{"formula": "double perovskite Ca2MgWO6", "xc": "r²SCAN+rVV10", "volume [Å³/atom]": 11.4, "measured": "volume 11.60 Å³/atom (293 K, diffraction)"}
{"formula": "inverse perovskite La3SnN", "xc": "r²SCAN+rVV10", "volume [Å³/atom]": 26.4}
{"formula": "AcZn3P3", "sg": "Pnma", "xc": "r²SCAN+rVV10", "volume [Å³/atom]": 20.1}
{"formula": "Ho3Ir", "sg": "Pnma", "xc": "r2SCAN meta-GGA", "volume [Å³/atom]": 26.0}
{"formula": "LiWSbO6", "sg": "#149", "xc": "r²SCAN+rVV10", "volume [Å³/atom]": 10.3}
{"formula": "MgZnO2", "sg": "P3121", "xc": "r²SCAN+rVV10", "volume [Å³/atom]": 9.4}
{"formula": "Ba2ZnAs2", "sg": "#72", "xc": "r²SCAN+rVV10", "volume [Å³/atom]": 30.2, "measured": "volume 30.14 Å³/atom (200 K, diffraction)"}
{"formula": "Rb5TeCl3", "sg": "R3m", "xc": "r2SCAN meta-GGA", "volume [Å³/atom]": 38.6}